With r2SCAN, we obtain for Bi at the Ni position (BiNi) in CsCl-type NiMn (doped with 25% bismuth) (remark: doubtful) a density of states within about 0.4 eV of the Fermi level of 0.521 states/eV per atom, a spin polarisation near the Fermi level of -37.31 %, a net spin moment of the cell of 18.44 μB and a largest spin moment on one atom of 4.032 μB. Calculations on Bi at the S position (BiS) in triclinic KMgCuS2 (space group P-1, triclinic) (1/12 substitution) with HSE06 yield a lattice constant a of 7.224 Å, a lattice constant b of 5.556 Å, a lattice constant c of 6.463 Å, a mean distance from the doped site to its nearest neighbour of 2.524 Å and a change in volume per atom of 2.949 %. When InP (F-43m) is measured, the surface energy is 0.86 J/m² (single crystal, (110) face, indentation bend fracture). With HSE12s, we obtain for a (100)-oriented surface of tetragonal InP (indium(III) phosphide) (space group P42/mnm, tetragonal) (14.3 Å thick film) (remark: doubtful: it includes the strain energy of another functional's geometry) a surface energy of 0.46 J/m². With AM05, we obtain for Sb at the S position (SbS) (site 1 of 2) in rhombohedral GaAlS3 (space group R32, rhombohedral) (1/24 substitution) (remark: doubtful: it includes the strain energy of another functional's geometry) a substitution energy of 2.98 eV. Calculations on the (11-20) rhombohedral CaLaAsSe surface (space group R3m, rhombohedral) (8.6 Å thick film) with PBEsol yield a surface energy of 0.99 J/m². Calculations on a neutral missing Ca atom (VCa) in trigonal Ca2CdI6 (space group P-31m, trigonal) (27-atom host supercell) with r²SCAN+D3(BJ) yield a net spin moment of the cell of 2 μB and a largest spin moment on one atom of 0.381 μB. Calculations on Nb substituting for Hf (site 1 of 2) in Hf3ZrC4 (space group P4/mmm) (1 in 12) with PET-MAD-S 1.6 (machine-learned potential) yield a substitution energy of 0.64 eV. With r²SCAN+D3(BJ), we obtain for a sheet of Mo3Re2S7Te3 (space group Cm) (1 layer) a mean distance to the nearest neighbour of 2.437 Å, a height between the outermost atoms of 3.699 Å, a lattice constant a of 3.216 Å and a lattice constant b of 28.85 Å. Calculations on a neutral missing Mo atom (VMo) (15-fold site) in monoclinic Mo10Si5P (space group C2, monoclinic) (32-atom supercell, elemental reference states) with PBEsol yield a defect formation energy of 1.72 eV. With PBEsol, we obtain for a neutral missing Ca atom (VCa) (site 2 of 2) in rhombohedral Ca2IrB (space group R3m, rhombohedral) (28-atom supercell, elemental reference states) a defect formation energy of 1.72 eV. Calculations on tetragonal SrAg2GaS4 (space group I-42m, tetragonal) with HISS yield a computed band gap of 0.00 eV. Calculations on monoclinic SrTeO4 (strontium tellurate) (space group C2/c, monoclinic) with PBEsol yield a bulk modulus of 73 GPa. Calculations on Ti at the Hf position (TiHf) (7-fold site) in hexagonal Hf5AgSn3 (space group P63/mcm, hexagonal) (1/20 substitution) with r²SCAN+SOC (remark: doubtful: it includes the strain energy of another functional's geometry) yield a substitution energy of 0.12 eV. With HSE12s, we obtain for the (110) surface of Ni3Fe (space group P4/mmm) (5.2 Å film) a density of states within about 0.2 eV of the Fermi level of 0.235 states/eV per atom, a spin polarisation near the Fermi level of 3.66 % and a largest spin moment on one atom of 3.523 μB. Calculations on the (110) cubic Fe2CoAl surface (space group F-43m, cubic) (9.9 Å thick film) with HSE06 yield a net moment of 1.73 μB per atom. With r²SCAN+rVV10, we obtain for the (110) tetragonal CoCu2Al2 surface (space group I4mm, tetragonal) (4.2 Å thick film) (remark: doubtful: it includes the strain energy of another functional's geometry) a surface energy of 1.58 J/m². Calculations on monoclinic InAlGa3Sb5 (space group Cm, monoclinic) with HSE06 (remark: doubtful: it includes the strain energy of another functional's geometry) yield an energy of formation of -0.24 eV per atom. With HISS, we obtain for Ti at the Y position (TiY) (site 3 of 3) in trigonal MgY2Zn3 (space group P-3m1, trigonal) (1/12 substitution) a density of states within about 0.4 eV of the Fermi level of 0.396 states/eV per atom. Calculations on Ge substituting for Al (next to 8 Al and 4 Ta) in TiTaNiAl5 (space group P4/mmm) (1 in 20) with r2SCAN yield a density of states within about 0.4 eV of the Fermi level of 0.575 states/eV per atom, a spin polarisation near the Fermi level of 4.31 %, a net spin moment of the cell of 5.979 μB and a largest spin moment on one atom of 0.620 μB. With r2SCAN, we obtain for Si substituting for S (site 3 of 3) in Cu3SbS4 (space group Pmn21) (1 in 16) a substitution energy of 1.91 eV. Calculations on SnZrBr6 (space group C2/m) with HISS+SOC yield a computed smallest direct gap of 2.973 eV. With MGGAC, we obtain for Hg substituting for In (site 2 of 3) in Y2FeIn8 (space group Cmmm) (1 in 24) (remark: doubtful: the cells may be in different spin or electronic states, so their differences needn't come from the stated change) a net spin moment of the cell of 6.055 μB. Calculations on a neutral missing N atom (VN) in hexagonal Ba3SnN (space group P63/mmc, hexagonal) (30-atom host supercell) with PBEsol yield a density of states within about 0.4 eV of the Fermi level of 0.714 states/eV per atom. Experiment gives FeVO4 (P-1) an ordered moment of 4.51 μB (for Fe, the largest of three sites, along the ellipse's major axis, at 2 K, by neutron diffraction). With r2SCAN, we obtain for orthorhombic FeVO4 (iron(III) vanadate) (space group Imma, orthorhombic) a largest spin moment on one atom of 3.969 μB.